{"compound": "orthorhombic Mg2Zn3O5", "space_group": "Imm2, No. 44", "system": "under biaxial strain of +1% in the (001) plane, other dimensions fixed", "method": "DFT (PBEsol)", "electron band mass [m0]": 0.23}
{"compound": "trigonal MgZnO2", "space_group": "P3m1, No. 156", "system": "under 10 GPa", "method": "DFT (PBEsol)", "mean atomic volume [Å³/atom]": 11.1}
{"compound": "tetragonal YLuAl2O6", "space_group": "I-42m, No. 121", "system": "under 20 GPa", "method": "PBE+SOC", "mean atomic volume [Å³/atom]": 9.4}
{"compound": "orthorhombic Ta2Se5", "space_group": "Cmmm, No. 65", "method": "PET-MAD-S 1.6 (machine-learned potential)", "formation energy per atom [eV atom⁻¹]": -0.51}
{"compound": "LiMnZrF7", "space_group": "Cmcm", "method": "PBE+U", "mean atomic volume [Å³/atom]": 14.8}
{"compound": "MnGeO4", "space_group": "Cmmm", "method": "LAK", "remark": "not the ground state; doubtful: it includes the strain energy of another functional's geometry", "formation energy per atom [eV atom⁻¹]": -2.00}
{"compound": "NaCl-type cesium iodide", "system": "-1.5% biaxial strain parallel to (001)", "method": "LAK", "softest optical mode frequency at q = 0 (negative if unstable) [cm-1]": 66.70}
{"compound": "GeSi7", "space_group": "Pm", "system": "on the lattice of SnSi7", "method": "DFT (PBEsol)", "B0 [GPa]": 70}
{"compound": "Ca2Ta2O7", "space_group": "Fd-3m", "method": "CHGNet 0.3.0 (machine-learned potential)", "mean atomic volume [Å³/atom]": 13.3, "measured": "volume 12.67 Å³/atom (diffraction)"}
{"compound": "tetragonal tungsten disilicide", "space_group": "I4/mmm, No. 139", "method": "PET-MAD-S 1.6 (machine-learned potential)", "softest optical mode frequency at q = 0 (negative if unstable) [cm-1]": 273.7}
{"compound": "tetragonal Ga2Pt", "space_group": "P4/mmm, No. 123", "method": "DFT (PBEsol)", "N(E) within ~0.2 eV of EF [states/eV per atom]": 0.504, "average Fermi velocity [10⁵ m/s]": 7.087}
{"compound": "monoclinic Ba2Sb2O5", "space_group": "P2_1/c, No. 14", "method": "SevenNet-l3i5 (machine-learned potential)", "shear modulus (VRH average) [GPa]": 21.70, "isotropic Young's modulus in the Voigt–Reuss–Hill (VRH) scheme [GPa]": 52.97, "Poisson's ratio from the Hill-averaged bulk and shear moduli": 0.221, "aggregate compressional wave velocity VP [km/s]": 3.225, "polycrystalline shear wave velocity [km/s]": 1.931, "ΘD (elastic) [K]": 238.5}
{"compound": "chalcopyrite copper indium sulfide", "space_group": "I-42d, No. 122", "system": "-1% biaxial strain parallel to (100)", "method": "DFT (PBE)", "mean atomic volume [Å³/atom]": 21.7, "measured": "unstrained CuInS2 (I-42d): volume 21.22 Å³/atom (diffraction)"}
{"compound": "Li2CO3", "space_group": "C2/m", "method": "HSE06@PBE", "calculated direct gap Eg,dir [eV]": 6.803, "measured": "Li2CO3 (C2/c): optical gap 7.5 eV (roughly, between 7.1 and 7.6 eV by the onset's assumed shape, at 295 K, by reflection electron energy loss spectroscopy)"}
{"compound": "rhombohedral CdZnSSe", "space_group": "R3m, No. 160", "system": "-1% biaxial strain parallel to (0001)", "method": "PET-OMat-S (machine-learned potential)", "mean atomic volume [Å³/atom]": 24.5}
{"compound": "Mg2CdZn2Te5", "space_group": "Imm2", "system": "-0.75% biaxial strain in the (010) plane", "method": "DFT (PBEsol)", "elastic strain energy [meV per atom]": 0.804, "mean biaxial stress (tension positive) [GPa]": -0.548}
{"compound": "monoclinic Bi4PO4Br", "space_group": "C2/m, No. 12", "method": "PBE+D3(BJ)", "calculated direct gap Eg,dir [eV]": 0.452}
{"compound": "LaYAl2O6", "space_group": "R32", "system": "-1% biaxial strain in the (10-10) plane", "method": "DFT (PBEsol)", "remark": "doubtful: the cells may differ in a second way, such as a distortion that only some of them made, so their differences needn't come from the stated change", "directionally averaged hole effective mass (harmonic mean) [m0]": 0.989, "elastic strain energy [meV per atom]": 1.875}
{"compound": "hexagonal molybdenum phosphide (MoP)", "space_group": "P6_3/mmc, No. 194", "method": "DFT-LDA", "remark": "doubtful: it includes the strain energy of another functional's geometry", "formation energy per atom [eV atom⁻¹]": -0.67}
{"compound": "trigonal Pb3S2Se", "space_group": "P-3m1, No. 164", "method": "DFT-LDA", "formation energy per atom [eV atom⁻¹]": -0.67}
{"compound": "orthorhombic MgCdHg2Te4", "space_group": "Pmm2, No. 25", "system": "+1.5% [001] uniaxial strain", "method": "PET-MAD-S 1.6+D3(BJ) (machine-learned potential)", "mean atomic volume [Å³/atom]": 34.4}
{"compound": "orthorhombic Ge2N2O", "space_group": "Cmc2_1, No. 36", "system": "+1% biaxial strain parallel to (001)", "method": "PBE0@PBE", "calculated bandgap energy [eV]": 4.90}
{"compound": "monoclinic Fe3CoNi2", "space_group": "C2/m, No. 12", "system": "+1% [001] uniaxial strain", "method": "DFT (PBE)", "magnetic moment per atom [Bohr magnetons per atom]": 1.76}
{"compound": "hexagonal CoNi3", "space_group": "P6_3/mmc, No. 194", "method": "DFT-LDA", "magnetic moment per atom [Bohr magnetons per atom]": 0.88, "measured": "Co0.25Ni0.75 (alloy, Fm-3m): saturation moment per atom 0.89 μB"}
{"compound": "trigonal Cs2AgGaCl6", "space_group": "P-3m1, No. 164", "method": "PW91", "calculated direct gap Eg,dir [eV]": 2.351}
{"compound": "trigonal HfPtSSe3", "space_group": "P3m1, No. 156", "method": "PBE+D3(BJ)", "N(E) within ~0.2 eV of EF [states/eV per atom]": 0.106}
{"compound": "MoCrO3S3", "space_group": "Pm", "method": "vdW-DF2", "mean atomic volume [Å³/atom]": 23.1}
{"compound": "AuInI4", "space_group": "C2/m", "system": "at 3 GPa", "method": "PBE+D3(BJ)", "mean atomic volume [Å³/atom]": 31.2}
{"compound": "rock-salt silver bromide", "method": "PET-OMat-S+D3(BJ) (machine-learned potential)", "remark": "without LO-TO splitting", "highest optical phonon frequency at Γ [cm-1]": 89, "measured": "highest zone-centre phonon 85 cm⁻¹ (25 K, far-infrared reflection)"}
{"compound": "trigonal ScGaAl2N4", "space_group": "P3m1, No. 156", "method": "PET-OMat-S (machine-learned potential)", "softest optical mode frequency at q = 0 (negative if unstable) [cm-1]": 96.09}
{"compound": "trigonal HgMgSe2", "space_group": "P3m1, No. 156", "method": "DFT (PBEsol)", "softest optical mode frequency at q = 0 (negative if unstable) [cm-1]": 32.30}
{"compound": "tetragonal Cd2STe", "space_group": "P-4m2, No. 115", "system": "+1% biaxial strain parallel to (110)", "method": "DFT-LDA", "elastic strain energy [meV per atom]": 0.703, "mean biaxial stress (tension positive) [GPa]": 0.403}